Cs(HF)(H2PO4) (Pbca): calculated and measured properties

Volume
- calculated, r²SCAN: 13.81 Å³/atom
- expt.: 13.78 Å³/atom (diffraction)